First-principles data

- CdHgSeTe in #25: PET-OMat-S (machine-learned potential) average volume per atom 33.5 Å^3/atom
- Ge5C7 in P3m1, -3% biaxial strain in the (0001) plane: rVV10 average volume per atom 11.3 Å^3/atom
- CdN2 in I4/mmm: DFT-LDA average volume per atom 32.3 Å^3/atom
- C3Si in #115, +1% biaxial strain parallel to (001): GGA-PBEsol average volume per atom 8.1 Å^3/atom
- GeMg2O6Si in #146: PBE+U average volume per atom 9.6 Å^3/atom
- La4O9Y2 in #12, 15 GPa: GGA-PBE average volume per atom 14.2 Å^3/atom
- NaCl-type lanthanum monotelluride: PET-OMat-S (machine-learned potential) average volume per atom 34.1 Å^3/atom; vs measured: volume 32.91 Å³/atom (diffraction)
- ferroelectric lithium tantalate in #161: GGA-PBEsol average volume per atom 10.5 Å^3/atom; vs measured: volume 10.56 Å³/atom (diffraction)
- rock-salt BaS in Fm-3m, at 3 GPa: MACE-MPA-0 (machine-learned potential) average volume per atom 31.7 Å^3/atom; vs measured: BaS (Fm-3m) at ambient pressure: volume 32.58 Å³/atom (diffraction)
- Ga2STe in #166, +0.5% biaxial strain parallel to (10-10): PET-OMat-S (machine-learned potential) average volume per atom 22.3 Å^3/atom
- Al3AsNSb in #156: DFT-LDA average volume per atom 19.5 Å^3/atom
- yttrium oxide in #11, -0.75% biaxial strain parallel to (010): r²SCAN average volume per atom 13.6 Å^3/atom; vs measured: unstrained Y2O3 (Ia-3): volume 14.89 Å³/atom (diffraction)